Calculated properties

* RuNi (R-3m): DFT-PBEsol density 10.97 g/cm³, mean distance to the nearest neighbour 2.514 Å, lattice constant a 2.607 Å, lattice constant c 24.67 Å, mean distance from the Ni site to its 12 nearest neighbours 2.560 Å
* ordered Mo0.5W0.5O2 (Cmmm): DFT-PBEsol density 8.717 g/cm³, mean distance to the nearest neighbour 1.964 Å, lattice constant a 6.966 Å, lattice constant b 6.995 Å, lattice constant c 2.688 Å, mean distance from the Mo site to its 6 nearest neighbours 2.018 Å
* cubic BaZrO3 (Pm-3m): DFT-PBEsol density 6.277 g/cm³, mean distance to the nearest neighbour 2.264 Å, lattice constant a 4.182 Å, mean distance from the Ba site to its 12 nearest neighbours 2.957 Å; vs measured: density = 6.24 g/cm³ (cubic perovskite), a = 4.193 Å (cubic perovskite)
* HfFe3 (R-3m): DFT-r2SCAN density 10.18 g/cm³, mean distance to the nearest neighbour 2.522 Å, mean distance from the Fe site to its 12 nearest neighbours 2.704 Å
* Sn2ZrTiO6 (Amm2): DFT-PBE density 5.389 g/cm³, mean distance to the nearest neighbour 2.000 Å, lattice constant a 3.934 Å, lattice constant b 7.882 Å, lattice constant c 9.390 Å, mean distance from the Sn site to its 12 nearest neighbours 2.918 Å
* spinel V3O4, (001)-plane biaxial strain: -1.2%: DFT-PBEsol density 4.914 g/cm³, mean distance to the nearest neighbour 1.952 Å, longest distance from V to its first shell of neighbours 2.051 Å, strain normal to the (001) plane 4.960 %
* Re2Mo2S7Se (P3m1): PBE+D3(BJ) density 6.974 g/cm³, mean distance to the nearest neighbour 2.407 Å, lattice constant a 3.137 Å, lattice constant c 24.24 Å, mean distance from the Re site to its 6 nearest neighbours 2.434 Å
* BaPbZrSnO6 (Pmm2): DFT-PBEsol density 7.610 g/cm³, mean distance to the nearest neighbour 2.187 Å, lattice constant a 5.822 Å, lattice constant b 5.848 Å, lattice constant c 4.169 Å, mean distance from the Sn site to its 5 nearest neighbours 2.055 Å
* Ag, uniaxial strain ∥ [001]: +2%: DFT-PBE density 10.03 g/cm³, mean distance to the nearest neighbour 2.906 Å, shortest distance from Ag to its first shell of neighbours 2.906 Å, longest distance from Ag to its first shell of neighbours 2.948 Å, mean transverse strain -0.827 %; vs measured: unstrained Ag (Fm-3m): density = 10490 kg/m³, or 10.49 g/cm³ (>99% pure)
* VCr2N3 (R32): DFT-PBE density 6.610 g/cm³, mean distance to the nearest neighbour 2.030 Å, lattice constant a 4.680 Å, lattice constant c 7.824 Å, mean distance from the Cr site to its 6 nearest neighbours 2.033 Å
* W3CrO12 (Pmm2): DFT-PBE density 5.902 g/cm³, mean distance to the nearest neighbour 1.788 Å, lattice constant a 5.254 Å, lattice constant b 10.53 Å, lattice constant c 4.048 Å, mean distance from the Cr site to its 5 nearest neighbours 1.763 Å
* BAl6PAs6 (Imm2): DFT-PBE density 3.567 g/cm³, mean distance to the nearest neighbour 2.399 Å, lattice constant a 3.924 Å, lattice constant b 3.924 Å, lattice constant c 39.49 Å, mean distance from the B site to its 4 nearest neighbours 2.262 Å
* PbAl2ZrO6 (I-42m): DFT-PBEsol density 7.225 g/cm³, mean distance to the nearest neighbour 1.994 Å, lattice constant a 5.215 Å, lattice constant c 7.578 Å, mean distance from the Al site to its 6 nearest neighbours 1.916 Å
* Mn3Ni3Ge2 (R-3m): DFT-PBE density 8.520 g/cm³, mean distance to the nearest neighbour 2.458 Å, lattice constant a 4.057 Å, lattice constant c 19.94 Å, mean distance from the Ni site to its 8 nearest neighbours 2.487 Å
* Li4MoRu3P4 (Amm2): DFT-PBE density 4.886 g/cm³, mean distance to the nearest neighbour 2.436 Å, lattice constant a 3.934 Å, lattice constant b 7.862 Å, lattice constant c 12.11 Å, mean distance from the Ru site to its 4 nearest neighbours 2.373 Å
* La3Sn (Pm-3m): DFT-PBEsol density 7.355 g/cm³, mean distance to the nearest neighbour 3.496 Å, lattice constant a 4.944 Å, mean distance from the La site to its 12 nearest neighbours 3.496 Å; vs measured: a = 5.125 Å (diffraction)
* SiO2 (P6222), at 4 gigapascals: DFT-r2SCAN density 2.499 g/cm³, mean distance to the nearest neighbour 1.599 Å, shortest distance from Si to another atom 1.599 Å; vs measured: SiO2 (β-quartz, P6222) at ambient pressure: density = 2.533 g/cm³
* KBiNb2O6 (I-42m): DFT-PBEsol density 6.877 g/cm³, mean distance to the nearest neighbour 2.139 Å, lattice constant a 5.633 Å, lattice constant c 8.066 Å, mean distance from the Bi site to its 4 nearest neighbours 2.578 Å
* ordered Mg0.25Zn0.75S (R3m): DFT-PBEsol density 3.613 g/cm³, mean distance to the nearest neighbour 2.332 Å, lattice constant a 3.835 Å, lattice constant c 37.74 Å, mean distance from the S site to its 4 nearest neighbours 2.353 Å
* Li2NbBiO6 (R3), R3 configuration, 50% heteroatomic pairs: DFT-PBEsol density 5.769 g/cm³, mean distance to the nearest neighbour 1.965 Å, lattice constant a 5.322 Å, lattice constant c 28.99 Å
* ordered BeTe0.5Se0.5 (P-4m2): DFT-PBE density 4.656 g/cm³, mean distance to the nearest neighbour 2.322 Å, lattice constant a 3.843 Å, lattice constant c 5.423 Å, mean distance from the Te site to its 4 nearest neighbours 2.417 Å
* LiLaTi2O6 (P4/mmm): DFT-PBEsol density 4.892 g/cm³, mean distance to the nearest neighbour 2.070 Å, lattice constant a 3.836 Å, lattice constant c 7.789 Å, mean distance from the Li site to its 12 nearest neighbours 2.789 Å
* TiNbO4 (I41md): DFT-PBE density 4.971 g/cm³, mean distance to the nearest neighbour 2.002 Å, lattice constant a 6.740 Å, lattice constant c 6.022 Å, mean distance from the Ti site to its 6 nearest neighbours 2.015 Å
* Cd3Ti (Fm-3m), at 8 gigapascals: DFT-PBE density 8.732 g/cm³, mean distance to the nearest neighbour 2.876 Å, mean distance from the Ti site to its 12 nearest neighbours 3.024 Å
* SbTe3 (R3m): DFT-PBEsol density 6.994 g/cm³, mean distance to the nearest neighbour 3.086 Å, lattice constant a 4.110 Å, lattice constant c 24.56 Å, mean distance from the Sb site to its 6 nearest neighbours 3.061 Å
* NaLaZr2O6 (Fm-3m): DFT (LDA) density 5.418 g/cm³, mean distance to the nearest neighbour 2.204 Å, lattice constant a 8.142 Å, shortest distance from Zr to another atom 2.036 Å
* SbNbAs2F2 (P-6m2): PBE+D3(BJ) density 6.327 g/cm³, mean distance to the nearest neighbour 2.581 Å, lattice constant a 3.072 Å, lattice constant c 12.93 Å, mean distance from the F site to its 3 nearest neighbours 2.434 Å
* ordered Ga0.5Al0.5Sb (P-4m2): DFT-PBEsol density 4.876 g/cm³, mean distance to the nearest neighbour 2.658 Å, lattice constant a 4.349 Å, lattice constant c 12.25 Å, mean distance from the Sb site to its 4 nearest neighbours 2.660 Å
* CaTiO2S (P4/mmm): DFT-r2SCAN density 3.420 g/cm³, mean distance to the nearest neighbour 2.202 Å, lattice constant a 3.872 Å, lattice constant c 4.922 Å, mean distance from the Ca site to its 4 nearest neighbours 2.738 Å
* ordered In0.5Ga0.5Te (P4/ncc): rev-vdW-DF2 density 6.085 g/cm³, mean distance to the nearest neighbour 2.861 Å, lattice constant a 8.405 Å, lattice constant c 6.794 Å, shortest distance from Ga to another atom 2.682 Å
* cryolite-type Na3YF6 (P21/c): DFT-r2SCAN density 3.248 g/cm³, mean distance to the nearest neighbour 2.185 Å, lattice constant a 5.710 Å, lattice constant b 5.863 Å, lattice constant c 9.899 Å, β of the conventional cell 123.0 °
* MnS2 (Pa-3): DFT (LDA) density 5.039 g/cm³, mean distance to the nearest neighbour 2.243 Å, lattice constant a 5.394 Å, mean distance from the S site to its 4 nearest neighbours 2.247 Å; vs measured: MnS2 (cubic, Pa-3): density = 3.463 g/cm³